When LaFeO3 (Pnma) is measured, the ordered moment is 4.4 μB (orthorhombic perovskite, for Fe, neutron diffraction). According to HSE06, LaFeO$_3$ (Pnma, #62) has a highest spin moment of any atom of 4.245 Bohr magnetons.

Measurements on NpGa3 (Pm-3m) find an ordered moment of 1.5 μB (for Np, Mössbauer spectroscopy). According to optPBE-vdW, L12 NpGa$_3$ has a highest spin moment of any atom of 3.814 Bohr magnetons.

According to LDA, Co$_2$Pt (Cmcm, #63) (up-up-down-down antiferromagnetic order) has a highest spin moment of any atom of 1.391 Bohr magnetons and a ΔE with respect to the parallel-spin start of 148.8 meV per Co atom.

According to LAK, Sr2CrTaO6 (P4/mbm) (spins ferromagnetic) has a highest spin moment of any atom of 2.763 Bohr magnetons.

Experiment gives MnF2 (P42/mnm) an ordered moment of 5.12 μB (for Mn, neutron powder diffraction). According to LDA, MnF$_2$ (P4/nbm, #125) has a highest spin moment of any atom of 4.861 Bohr magnetons.

According to HSE06+D3(BJ), Hf$_2$VS$_6$ (R$\bar{3}$, #148) (biaxial ε$_∥$ = -3%, (0001) plane) has a highest spin moment of any atom of 1.048 Bohr magnetons.

As measured, CuFeO2 (R-3m) has an ordered moment of 4.4 μB (delafosite, for Fe). At the HSE06 level, delafossite CuFeO2 (R-3m) shows a highest spin moment of any atom of 4.213 Bohr magnetons.

According to GGA-PBEsol, Ag$_3$VF$_7$ (Cm, #8) has a highest spin moment of any atom of 0.828 Bohr magnetons.